According to r2SCAN, quasi-harmonic to first order, AlTaO4 in C2/m has a direction-averaged linear expansion coefficient α$_L$(300 K) computed with the r2SCAN functional of 3.4 ppm/°C, a mean linear CTE (300–1000 K, r2SCAN) of 4.8 ppm/°C and a mode-averaged Grüneisen parameter at room temperature calculated with the r²SCAN functional of 0.81.

According to r2SCAN, quasi-harmonic to first order, half-Heusler ZrCoSb in F-43m has a direction-averaged linear expansion coefficient α$_L$(300 K) computed with the r2SCAN functional of 7.8 ppm/°C, a mean linear CTE (300–1000 K, r2SCAN) of 8.2 ppm/°C and a mode-averaged Grüneisen parameter at room temperature calculated with the r²SCAN functional of 1.62. Measurements on it find a linear thermal expansion coefficient of 7.5 10⁻⁶/K (powder, 300 to 1073 K, high-temperature XRD in He).

According to r2SCAN, quasi-harmonic to first order, TmZn$_2$ in Imma, No. 74 has a direction-averaged linear expansion coefficient α$_L$(300 K) computed with the r2SCAN functional of 14.7 ppm/°C, a mean linear CTE (300–1000 K, r2SCAN) of 15.1 ppm/°C, a mode-averaged Grüneisen parameter at room temperature calculated with the r²SCAN functional of 1.60 and a constant-volume thermal pressure coefficient at room temperature from the r2SCAN functional of 3.44 MPa/K.

According to r2SCAN, quasi-harmonic to first order, melilite-type Ca$_2$BeSi$_2$O$_7$ has a direction-averaged linear expansion coefficient α$_L$(300 K) computed with the r2SCAN functional of 7.9 ppm/°C, a mean linear CTE (300–1000 K, r2SCAN) of 9.6 ppm/°C, a mode-averaged Grüneisen parameter at room temperature calculated with the r²SCAN functional of 1.14 and a constant-volume thermal pressure coefficient at room temperature from the r2SCAN functional of 2.69 MPa/K.

At the r2SCAN, quasi-harmonic to first order level, InSn7 in P-43m shows a direction-averaged linear expansion coefficient α$_L$(300 K) computed with the r2SCAN functional of 6.5 ppm/°C, a mean linear CTE (300–1000 K, r2SCAN) of 7.0 ppm/°C, a mode-averaged Grüneisen parameter at room temperature calculated with the r²SCAN functional of 0.69 and a constant-volume thermal pressure coefficient at room temperature from the r2SCAN functional of 0.79 MPa/K.

At the r2SCAN, quasi-harmonic to first order level, Li$_2$MgBr$_4$ in Pmn2$_1$, No. 31 shows a direction-averaged linear expansion coefficient α$_L$(300 K) computed with the r2SCAN functional of 32.8 ppm/°C, a mode-averaged Grüneisen parameter at room temperature calculated with the r²SCAN functional of 0.80 and a constant-volume thermal pressure coefficient at room temperature from the r2SCAN functional of 1.05 MPa/K.

At the r2SCAN, quasi-harmonic to first order level, BaGeF$_6$ in R$\bar{3}$m, No. 166 shows a direction-averaged linear expansion coefficient α$_L$(300 K) computed with the r2SCAN functional of 19.8 ppm/°C and a mode-averaged Grüneisen parameter at room temperature calculated with the r²SCAN functional of 1.39.

According to r2SCAN, quasi-harmonic to first order, Na2AuAs in Cmcm has a direction-averaged linear expansion coefficient α$_L$(300 K) computed with the r2SCAN functional of 29.5 ppm/°C and a mode-averaged Grüneisen parameter at room temperature calculated with the r²SCAN functional of 1.61.

At the r2SCAN, quasi-harmonic to first order level, Eu$_3$ErGa$_2$ in Pmc2$_1$, No. 26 shows a direction-averaged linear expansion coefficient α$_L$(300 K) computed with the r2SCAN functional of 14.6 ppm/°C, a mean linear CTE (300–1000 K, r2SCAN) of 14.8 ppm/°C, a mode-averaged Grüneisen parameter at room temperature calculated with the r²SCAN functional of 0.86 and a constant-volume thermal pressure coefficient at room temperature from the r2SCAN functional of 1.24 MPa/K.

According to r2SCAN, quasi-harmonic to first order, Cu$_2$Al$_2$Si$_3$P$_7$ in C2, No. 5 has a direction-averaged linear expansion coefficient α$_L$(300 K) computed with the r2SCAN functional of 4.8 ppm/°C, a mean linear CTE (300–1000 K, r2SCAN) of 5.9 ppm/°C, a mode-averaged Grüneisen parameter at room temperature calculated with the r²SCAN functional of 0.75 and a constant-volume thermal pressure coefficient at room temperature from the r2SCAN functional of 1.39 MPa/K.

According to r2SCAN, quasi-harmonic to first order, Li$_3$Br$_2$Cl in P$\bar{3}$m1, No. 164 has a direction-averaged linear expansion coefficient α$_L$(300 K) computed with the r2SCAN functional of 54.8 ppm/°C and a mode-averaged Grüneisen parameter at room temperature calculated with the r²SCAN functional of 2.30.

According to r2SCAN, quasi-harmonic to first order, AuCu3-type LaSn$_3$ has a direction-averaged linear expansion coefficient α$_L$(300 K) computed with the r2SCAN functional of 20.1 ppm/°C, a mode-averaged Grüneisen parameter at room temperature calculated with the r²SCAN functional of 2.35 and a constant-volume thermal pressure coefficient at room temperature from the r2SCAN functional of 3.52 MPa/K. In the lab, it shows a linear thermal expansion coefficient of 18.8 10⁻⁶/K (293 K).